Ni3Sn2S2 (R-3m): theory against experiment

Density. Calculations give 6.72 g/cm³ with GGA-PBE. Measurements give 6.97 g/cm³ (rhombohedral, calculated from X-ray cell).

Volume. Calculations give 16.85 Å³/atom with GGA-PBE, 16.68 Å³/atom with SevenNet-0 (machine-learned potential), 17.58 Å³/atom with RPBE and 15.75 Å³/atom with AM05. In the lab it is 16.19 Å³/atom (diffraction).

Band gap. Calculations give 0.00 eV with AM05, 0.00 eV with RPBE, 0.00 eV with HSE and 0.00 eV with GGA-PBE. Measurements give 0 eV (metallic, no gap).

Lattice constant a. Calculations give 5.562 Å with GGA-PBE. In the lab it is 5.465 Å (powder X-ray diffraction).

Lattice constant c. Calculations give 13.21 Å with GGA-PBE. Measurements give 13.196 Å (diffraction), 13.209 Å (powder neutron diffraction at room temperature), 13.188 Å and 13.192 Å (shandite, rhombohedral, 293 K, hexagonal setting, powder XRD).